Simulation summary

BiIn3Te2 (P3m1) by HSE (remark: without spin-orbit coupling) -> calculated band gap 0.1 eV
MgGa2SiN4 (I-42m) by DD-r²SCANH with spin-orbit coupling -> calculated band gap 4.9 eV
Mg3Al2Se6 (R3) by DD-r²SCANH with spin-orbit coupling -> calculated band gap 3.9 eV
MgTe2O5 (Pbcn) by PBE0 -> calculated band gap 4.1 eV
strontium selenate (I41/a) by HSE -> calculated band gap 5.9 eV
NaCaYWO6 (P21) by HSE -> calculated band gap 5.0 eV
Zn(IO3)2·H2O (P21/c) by r²SCAN0 -> calculated band gap 6.3 eV
Zn2In2O5 (R3m) by HSE -> calculated band gap 2.5 eV [experimental value: Zn2In2O5 (phase not stated): band gap 2.9 eV (3.6e+20 carriers per cm³)]
Sc2MnH6 (Fm-3m) by HSE -> calculated band gap 0.0 eV
Sr2Hf7O16 (R-3) by HSE -> calculated band gap 6.2 eV
Nd2MgO4 (Pnma) by HSE (remark: 4f levels left out) -> calculated band gap 4.3 eV
Cd3O(OH)4 (P-3m1) by DD-r²SCANH with spin-orbit coupling -> calculated band gap 3.6 eV
B2 ScPt (Pm-3m) by r²SCAN -> calculated band gap 0.0 eV [experimental value: band gap 0 eV (CsCl type, a metal, no gap)]
InGeTe3 (P-31m) by HSE -> calculated band gap 1.2 eV
Ba2Sc2O5 (Pbam) by PBE0 -> calculated band gap 4.9 eV
double perovskite Sr2DyTaO6 by HSE (remark: 4f levels left out) -> calculated band gap 5.5 eV
Ca4SbAsO (I4mm) by HSE -> calculated band gap 1.8 eV
CsNaGa2H8 (R-3) by HSE -> calculated band gap 6.2 eV
PrAsTe (Pnma) by HSE (remark: 4f levels left out) -> calculated band gap 0.4 eV
rocksalt indium nitride by HSE -> calculated band gap 1.0 eV [experimental value: InN (P63mc): band gap 0.7 eV (photoluminescence)]
Cu2TiSe3 (C2/m) by HSEsol -> calculated band gap 0.8 eV
fluorite cadmium fluoride by HSE -> calculated band gap 5.1 eV [experimental value: band gap 8.0 eV (cubic fluorite)]
Ta8Ru (I4/mmm) by r²SCAN+rVV10 -> calculated band gap 0.0 eV
BiIrSe (P213) by HSE -> calculated band gap 1.2 eV